Calculated properties

ScAs$_3$Te$_6$ [R3m] by PET-OMAD-S+D3(BJ) (machine-learned potential) (remark: without LO-TO splitting) => highest optical phonon frequency at Γ 263 cm⁻¹
Ti$_6$Mn$_3$TlCd$_2$ [Cmmm] by PBEsol (remark: without LO-TO splitting) => highest optical phonon frequency at Γ 308 cm⁻¹
As2OSSe [P1], -2.4% equibiaxial strain in (010), other strain components zero by HSE06+D3(BJ) (remark: without LO-TO splitting) => highest optical phonon frequency at Γ 756 cm⁻¹
RhCuGa$_2$ [I$\bar{4}$m2], cell parameters taken from CoCuGa$_2$ by HSE06 (remark: without LO-TO splitting) => highest optical phonon frequency at Γ 258 cm⁻¹
SiC [P3m1], +1.5% uniaxial strain along [11-20] by HSE06 (remark: without LO-TO splitting) => highest optical phonon frequency at Γ 953 cm⁻¹ [measured: unstrained SiC (3C (zinc blende), F-43m): highest zone-centre phonon = 797.5 cm⁻¹ (292 K, FTIR reflectance)]
SbRh$_3$ [Pm$\bar{3}$m] by PBEsol (remark: without LO-TO splitting) => highest optical phonon frequency at Γ 234 cm⁻¹
Cs$_2$Li$_4$BiSb [Pmm2] by r2SCAN (remark: without LO-TO splitting) => highest optical phonon frequency at Γ 390 cm⁻¹
AlScCu$_2$O$_2$Te$_2$ [P4mm] by HSE06 (remark: without LO-TO splitting) => highest optical phonon frequency at Γ 562 cm⁻¹
Pb$_3$Ge$_7$ [R3m], cell parameters taken from Sn$_3$Ge$_7$ by r2SCAN (remark: without LO-TO splitting) => highest optical phonon frequency at Γ 278 cm⁻¹
In$_2$Ga$_3$NAs$_4$ [R3m], biaxial ε$_∥$ = +3%, (0001) plane by r2SCAN (remark: without LO-TO splitting) => highest optical phonon frequency at Γ 581 cm⁻¹
Nb$_2$GaC MAX phase by vdW-DF2 (remark: without LO-TO splitting) => highest optical phonon frequency at Γ 571 cm⁻¹
NbCo$_2$Ti [Fm$\bar{3}$m] by HSE06 (remark: without LO-TO splitting) => highest optical phonon frequency at Γ 259 cm⁻¹